First-principles data

crystal; symmetry; system; theory; remark; result; measured
SiGeO4; I41md; +2% uniaxial strain along [001], other dimensions held; PBEsol+D3(BJ); -; "strain energy 6.390 meV/atom; axial stress under uniaxial loading (tensile positive) 12.09 GPa"; -
Mg3SSeTe; P3m1, no. 156; -0.5% uniaxial strain along [11-20]; DFT (PBE); -; electron band mass 0.21 mₑ; -
β-VLi3O4; -; -; PET-OMat-S+D3(BJ) (machine-learned potential); -; V/N 10 Å³/atom; volume = 10.65 Å³/atom (diffraction)
PdPtSi2; P4/mmm, no. 123; -; DFT (PBE); -; V/N 15 Å³/atom; -
InAlPSb; Pmm2; -; DFT (PBEsol); -; V/N 27 Å³/atom; -
Mo4SSe4Te3; P3m1, no. 156; +3% biaxial strain in the (0001) plane; PBE+D3(BJ); -; "strain energy 21.74 meV/atom; average in-plane stress (σ_xx + σ_yy)/2 (tensile > 0) 5.293 GPa"; -
Y2GeO5; C2/c, no. 15; -1.2% biaxial strain in the (100) plane; DFT (PBEsol); -; V/N 14 Å³/atom; unstrained Y2GeO5 (C2/c): volume = 14.09 Å³/atom (300 K, diffraction)
MgP2SnS6; -; two-dimensional structure; DFT (PBEsol); -; E_vac − E_CBM 3.9 eV; -
Li4TaCo3O8; R-3m; -; DFT (PBE); -; total magnetic moment per atom 0.6 μB/atom; -
scheelite WSrO4; I4_1/a, no. 88; -; PET-OMAD-S (machine-learned potential); -; V/N 14 Å³/atom; -
Sc2CS; P3m1, no. 156; -2.25% biaxial strain in the (0001) plane; DFT (PBE); -; "strain energy 7.238 meV/atom; average in-plane stress (σ_xx + σ_yy)/2 (tensile > 0) -2.562 GPa"; -
V3Mn3Sn2; Pm; -; AM05; doubtful; "density of electronic states g(E) within roughly 0.2 eV on either side of the Fermi level 0.842 states/eV per atom; DOS spin polarization near E_F 6.98 %; maximum local spin moment 1.699 μ_B"; -
ordered Ga0.5Al0.5P; P3m1, no. 156; -; PBE+D3(BJ); -; V/N 21 Å³/atom; -
TaNbS5; I4mm; -; DFT (PBEsol); -; "cell length a 6.435 Å; unit-cell edge length c 11.36 Å; density ρ 3.066 g/cc; average nearest-neighbor distance 2.312 Å"; -
Ta2NbGe3Si3; C2; +1.5% uniaxial strain along [100]; PET-OMat-S (machine-learned potential); -; V/N 16 Å³/atom; -
AlGaO3; R3c, no. 161; -1% uniaxial strain along [0001]; DFT (PBE); -; V/N 9 Å³/atom; -
Au3Sb2Sn; Cmmm; -; PET-OMat-S (machine-learned potential); -; lowest zone-centre optic mode frequency (negative when imaginary) 12.13 cm^-1; -
NbCo2; Fd-3m; -; DFT (PBEsol); -; V/N 12 Å³/atom; volume = 12.95 Å³/atom (diffraction)
AlYO3; Imma, no. 74; -; SevenNet-0 (machine-learned potential); -; enthalpy of formation -3.3 eV per atom; AlYO3 (perovskite, Pnma): formation enthalpy = -1813.4 kJ/mol (298 K)
Ge2SiC; Pmm2; at 7.5 GPa; DFT (PBE); -; density of electronic states g(E) within roughly 0.4 eV on either side of the Fermi level 0.126 states/eV per atom; -
VWSi2; Pmm2, no. 25; +3.6% biaxial strain in the (010) plane; PBEsol+SOC; -; "density of electronic states g(E) within roughly 0.2 eV on either side of the Fermi level 0.631 states/eV per atom; average electron speed at the Fermi level 3.319 10⁵ m/s"; -
VTi3O6; R3, no. 146; -; DFT (PBEsol); -; "cell length a 4.997 Å; unit-cell edge length c 13.95 Å; density ρ 4.797 g/cc; average nearest-neighbor distance 1.975 Å"; -
MgCuGaAl3O8; R3m; -; DFT (PBE); doubtful; "density of electronic states g(E) within roughly 0.4 eV on either side of the Fermi level 0.235 states/eV per atom; DOS spin polarization near E_F -76.10 %"; -
InZn5Eu5; P-6m2, no. 187; -; PBE+U; -; V/N 27 Å³/atom; -